Computed values

According to r2SCAN with independent particles and HSE06's gap, at 589 nm, Bi₂O₂Se (I4/mmm) (with r2SCAN cell and atomic positions) has a n of 3.83 and a n_max − n_min of 0.773.
At the optB88-vdW level, GdIr₂ (Fd3̄m) shows a spin moment of gadolinium of 6.97 μB.
At the PBE+U level, 2H-WSe₂ shows a lattice parameter a of 3.337 angstrom and a lattice constant c of 15.137 angstrom. As measured, it has a = 3.286 Å (2H).
At the r2SCAN+D3 level, RbCuZrS₃ (Cmcm) shows a computed minimum direct band gap of 0.84 eV. In experiments on RbCuZrS3 (Cmcm), the band gap is 1.44 eV (diffuse reflectance).
At the BLYP level, orthorhombic GeSe (remark: it relaxed far from the starting structure) shows a lattice parameter a of 21.901 angstrom, a b of 3.899 angstrom and a lattice constant c of 5.089 angstrom. As measured, it has a = 10.79, b = 3.82, c = 4.38 Å (diffraction, on the paper's own axes).
At the DFT (PBEsol) level, gray As (R3̄m) shows an elastic stiffness coefficient c33 of 58.3 GPa, an elastic stiffness coefficient c44 of 51.9 GPa and an elastic stiffness coefficient c66 of 52.7 GPa. In the lab, it shows a C33 of 58.7 GPa (trigonal, single crystal, 298 K), a C44 of 22.5 GPa (trigonal, single crystal, 298 K) and a C66 of 50 GPa (single crystal, ultrasonic pulse echo).
At the revPBE level, Magnéli phase V₄O₇ shows a longitudinal sound velocity of 8.08 km s⁻¹, a transverse sound speed c_T of 4.26 km s⁻¹ and a Debye temperature (Θ_D) of 647 K. In experiments on it, the Debye temperature is 729 K.
At the PBE+D3 level, aragonite CaCO3 (Pnma) shows a formation enthalpy of -2.32 eV atom⁻¹. When it is measured, the formation enthalpy is -1207 kJ/mol (BaCO3 type, 298 K).
At the optB88-vdW level, NaLuS2 (R-3m) shows a cell volume per atom of 21.6 Å³/atom. In the lab, NaLuS2 (R-3m) shows a volume of 21.69 Å³/atom (300 K, diffraction).
At the HSE06 hybrid DFT level, B1 LiCl shows a TO phonon frequency at Γ of 175 cm-1. As measured, it has a zone-centre TO phonon of 191 cm⁻¹ (table mostly at 300 K).
According to rev-vdW-DF2, Ba3P3O10Cl (Pca21) has a cell volume per atom of 16.6 Å³/atom. When it is measured, the volume is 16.64 Å³/atom (293 K, diffraction).
At the rev-vdW-DF2 level, NaGe₃P₃ (Pmc2₁) shows a formation enthalpy of -0.18 eV atom⁻¹.